Computed values

We ran BEEF-vdW on tetradymite-type Bi₂Se₂Te and found that its atomic volume is 34 A^3/atom. Experimentally, it has a volume of 29.43 Å³/atom (diffraction). We ran r2SCAN on Cu2InGa4 [C2/m] (-1.5% biaxial strain in the (100) plane) and found that its atomic volume is 17 A^3/atom. When TaNbW2 [Fm-3m] is calculated with PET-MAD-S 1.6 (machine-learned potential), the atomic volume is 17 A^3/atom. We ran HSE06+D3 on C₆H₄F₄Br₂Bi₂ [P1̄] and found that its atomic volume is 19 A^3/atom. We ran PET-OMat-S+D3(BJ) (machine-learned potential) on C8H18N2O4 [C2/m] (at 4.5 GPa) and found that its atomic volume is 7 A^3/atom. Experimentally, C8H18N2O4 (C2/m) at ambient pressure has a volume of 8.38 Å³/atom (298 K, diffraction). When CaOsFeP2 [I-4m2] is calculated with PBEsol, the atomic volume is 15 A^3/atom. We ran SevenNet-l3i5+D3(BJ) (machine-learned potential) on Sr₃Bi₂S₄Te₂ [R3̄m] and found that its atomic volume is 29 A^3/atom. We ran HSE06 on SrCu₂O₂ [I4₁/amd] (-2% biaxial strain parallel to (100)) and found that its atomic volume is 15 A^3/atom. When Hf2ZrSe4Te2 [Cm] (at 6 GPa) is calculated with r²SCAN+D3(BJ), the atomic volume is 24 A^3/atom. We ran PET-MAD-S 1.6 (machine-learned potential) on Hf₂GaAl₃ [R3̄m] and found that its atomic volume is 17 A^3/atom. We ran HSE06 on MgSc₂SnO₆ [P6̄m2] and found that its atomic volume is 12 A^3/atom. When Au2Ag2Ga [P4/mbm] is calculated with SG4, the atomic volume is 18 A^3/atom. When SrBiO₃ [P2₁/c] (+1.5% biaxial strain parallel to (010)) is calculated with PBEsol, the atomic volume is 16 A^3/atom. Experimentally, unstrained SrBiO3 (P21/c) has a volume of 15.38 Å³/atom (diffraction). When iridium monoboride (IrB) [Cmcm] (+1.5% biaxial strain parallel to (010)) is calculated with HSE06, the atomic volume is 11 A^3/atom. When Ti8AgAuAl6 [I4/mmm] is calculated with MACE-MPA-0 (machine-learned potential), the atomic volume is 16 A^3/atom. When RhAgCu₅Al [Pmm2] is calculated with r2SCAN, the atomic volume is 13 A^3/atom.